compound; space group; case; functional; remark; result; lab value
α-SnS; Pnma, orthorhombic; -0.75% uniaxial strain along [010]; DFT-LDA; doubtful: it relaxed to a cell whose proportions differ from the given one's by over 8%; computed band gap 0.42 eV; unstrained SnS (alpha-SnS, orthorhombic Pnma): band gap = 1.05 eV
NbMo2CrO6; R3; -; MS1; -; "density of states within about 0.2 eV of the Fermi level 0.790 states/eV per atom; spin polarisation near the Fermi level 7.51 %; largest spin moment on one atom 2.526 μB"; -
strontium lead phosphide SrPbP; P4/nmm, tetragonal; at 1.5 GPa; HSE; -; lowest optical phonon at the zone centre (negative if imaginary) 42.02 cm⁻¹; -
C54 RuAl2; -; -1% biaxial strain in the (100) plane; PBEsol+DMFT; -; computed band gap 0.00 eV; unstrained RuAl2 (Fddd): band gap = 0.3 eV (polycrystal, 95% dense, Arrhenius fit of resistivity above 500 K)
BaSr2ZnSi2O8; P-3m1, trigonal; -2.25% biaxial strain in the (11-20) plane, other dimensions held; HSE; -; computed smallest direct gap 6.833 eV; -
Ga2Al3As5; Cm; -; r²SCAN; -; energy of formation -0.56 eV/atom; -
Ca3CdO4; Cmmm; -; HSE06+BSE; -; refractive index at 589 nm with excitons 2.066; -
AgCuIn2Se2S2; P1, triclinic; -; GGA-PBEsol; -; "transverse speed of sound in a polycrystal 1.891 km/s; elastic Debye temperature 220.2 K"; -